Relaxed structures from a DFT study of BP (F-43m) with Si on 6.25% of the B sites (2.7×10²¹ cm⁻³); periodic array of neutral dopants, at the undoped r2SCAN lattice

They can include metastable forms, forms that only their symmetry keeps from distorting, and reference structures, such as a clean host or a free molecule. Many lattices were held, and may come from another functional.

A doped cell (B15SiP16), relaxed in r2SCAN on the undoped crystal's lattice:
{"group": "I-43m", "cell": {"a": 9.072}, "sites": [["B", "6b", 0, 0, 0.5], ["B", "24g", 0.0005, 0.2533, 0.7467], ["P", "8c", 0.1376, 0.1376, 0.1376], ["P", "24g", 0.1233, 0.1233, 0.6245], ["Si", "2a", 0, 0, 0]]}
